Simulation summary

Compound  Symmetry  Case  Theory  Remark  Result  expt.
hexagonal WSSe  P-6m2  (0001) in-plane biaxial strain of -1%  PBE+D3(BJ)  -  CBM effective mass 0.45 m_0  -
tetragonal GeY2Te4  I-4m2  -  DFT-r2SCAN  -  CBM effective mass 0.16 m_0  -
cubic Cs2AgInCl6  -  -  DFT-PBE  -  volume 30 Å^3/atom  volume 28.68 Å³/atom (213 K, diffraction)
hexagonal BaAu5  P6/mmm  -  DFT-r2SCAN  -  volume 22 Å^3/atom  volume 21.23 Å³/atom (diffraction)
tetragonal Sr2NbWO6  P4/m  -  DFT-PBEsol  -  DOS within ~0.2 eV of EF 0.241 states/eV per atom  -
monoclinic CdMn2ZnSe4  Pm  (100) in-plane biaxial strain of -1.5%  DFT-PBE  -  maximum first-shell bond length around selenium 2.645 Å; strain component in the direction normal to (100) 1.291 %  -
tetragonal AgCu2I3  I-4m2  -  GFN1-xTB (tight binding)  -  hole effective mass (harmonic mean over directions) 0.844 m_0  -
orthorhombic GeHf2O6  C222  under 2 GPa  DFT-PBEsol  -  volume 21 Å^3/atom  -
In3GaSe3S  P3m1  +2.4% uniaxial strain along [11-20]  PBE0@PBE  -  computed bandgap 1.5 eV  -
SnPtTe4  -  two-dimensional structure, +3.6% in-plane biaxial strain  DFT-PBEsol  -  average nearest-neighbor distance ⟨dNN⟩ 2.752 Å; geometric thickness (center to center of the outermost atoms) 3.161 Å; shortest Pt–neighbor distance in the first coordination shell 2.707 Å; maximum first-shell bond length around platinum 2.713 Å  -
rhombohedral AlF3  -  -  DFT-PBEsol  -  volume 11 Å^3/atom  volume 10.92 Å³/atom (diffraction)
cubic Pt3Al  Pm-3m  -  DFT-PBE  -  elastic stiffness coefficient c44 112.8 GPa; Poisson's ratio from the Hill-averaged bulk and shear moduli 0.319; longitudinal wave velocity of the polycrystalline aggregate 4.548 km s⁻¹; aggregate shear-wave velocity VS 2.346 km s⁻¹; θD from elastic constants 316.9 K  -
trigonal In2AuP3  P3m1  -  PET-OMAD-S (machine-learned potential)  -  incompressibility 74 GPa  -
HfZr2TiO8  Pm  -2.4% biaxial strain in the (001) plane  PET-MAD-S 1.6 (machine-learned potential)  -  strain energy 10.65 meV atom⁻¹; ⟨σ∥⟩ (tension positive) -6.526 GPa  -
CoBrCl  -  two-dimensional structure  DFT-HSE06  -  magnetic moment 1.0 μ_B/atom  -
CdBi2Se4  -  sheet  DFT-PBEsol  -  electron affinity 5.0 eV  -
MnTe  P63/mmc  -  HSE03  -  magnetic moment 0.0 μ_B/atom  -
tetragonal TiTaNbC3  I4mm  -  DFT (LDA)  -  volume 11 Å^3/atom  -
monoclinic IrPt3Si4  Pm  (010) in-plane biaxial strain of -1.2%  SCAN  -  DOS within ~0.2 eV of EF 0.212 states/eV per atom  -
rhombohedral Ga2LuAlO6  R3  +2% [0001] uniaxial strain  SevenNet-l3i5 (machine-learned potential)  -  strain energy 2.858 meV atom⁻¹; uniaxial stress (tension positive) 4.403 GPa  -
WMoS2Se2  P3m1  -  GW (G0W0 from LDA)  doubtful  computed bandgap 1.1 eV  WMoS2Se2 (alloy, P63/mmc): optical gap 1.74 eV (nanostructure, UV-Vis absorbance)
anti-Ruddlesden-Popper Sr4P2O  -  (001) in-plane biaxial strain of +3%  DFT-PBE  -  lattice constant a 4.969 Å; c-axis length 15.79 Å; mass density 3.648 g/cm3; average nearest-neighbor distance ⟨dNN⟩ 2.717 Å; shortest P–neighbor distance in the first coordination shell 3.008 Å; maximum first-shell bond length around phosphorus 3.575 Å  unstrained Sr4P2O (I4/mmm): a = 4.794 Å
monoclinic IrPt2NiSi4  Pm  (100) in-plane biaxial strain of +1.5%  DFT (LDA)  -  maximum first-shell bond length around nickel 2.920 Å; strain component in the direction normal to (100) -1.101 %  -
PaIr3  Pm-3m  +1.2% biaxial strain in the (001) plane  r²SCAN+SOC  -  volume 17 Å^3/atom  unstrained PaIr3 (Pm-3m): volume 16.57 Å³/atom (diffraction)